CrN [I4/mmm], under uniaxial strain of -3% in the [100] direction by HSE (remark: doubtful) => theoretical band-gap energy 0.80 eV
Ti2Co [I4/mmm] by HSE03 => theoretical band-gap energy 0.00 eV [experiment: Ti2Co (Fd-3m): band gap = 0 eV (a metal, no gap)]